First-principles data

ordered In<sub>0.75</sub>Ga<sub>0.25</sub>P<sub>0.75</sub>As<sub>0.25</sub> (R3m), ε<sub>biax</sub> = +2% in the (0001) plane, all other strains zero by DFT-PBEsol (remark: doubtful: the gap is so narrow that the bands may be crossed or inverted) => theoretical band gap 0.0 eV
ordered In<sub>0.5</sub>Ga<sub>0.5</sub>P (P3m1) by hybrid DFT (HSE06) => theoretical band gap 1.5 eV [measured: In0.5Ga0.5P (phase not stated): band gap 1.83 eV (p-type)]
2H-WTe<sub>2</sub> by GW (G₀W₀@PBE) => theoretical band gap 1.2 eV [measured: WTe2 (1T' monolayer, Pmn21): band gap 0.06 eV (monolayer, film, doped, ARPES)]
SiO2 (I-42d) by DFT (LDA) => theoretical band gap 5.8 eV [measured: SiO2 (amorphous): band gap 8.9 eV (approximate)]
AlAs, biaxial ε<sub>∥</sub> = -3%, (001) plane by DFT (LDA) => theoretical band gap 1.1 eV [measured: unstrained AlAs (F-43m): band gap 2.16 eV]
LiAgNb<sub>2</sub>O<sub>6</sub> (R3), biaxial ε<sub>∥</sub> = +3.6%, (0001) plane by HSE06@PBE => theoretical band gap 4.5 eV
BaAl2PbO6 (I-42m) by DFT-PBEsol => theoretical band gap 0.0 eV
SnSi3O8 (Pmmm), +2% biaxial strain in the (001) plane by PBE0@PBE => theoretical band gap 5.3 eV
ZrTaNb2N4 (P4/mmm), on the lattice of TiTaNb2N4 by DFT-PBE => theoretical band gap 0.0 eV
InBSb<sub>2</sub> (R3m), P = 1 GPa by DFT-PBE => theoretical band gap 0.0 eV
C36 NbCo2 (P63/mmc), +0.8% uniaxial strain along [1-100] by DFT-PBEsol => theoretical band gap 0.0 eV [measured: unstrained NbCo2 (MgCu2 type, Fd-3m): band gap 0 eV (a metal, no gap)]
ordered W<sub>0.5</sub>Mo<sub>0.5</sub>SSe, 2D form, +0.8% in-plane biaxial strain by hybrid DFT (HSE06) => theoretical band gap 2.1 eV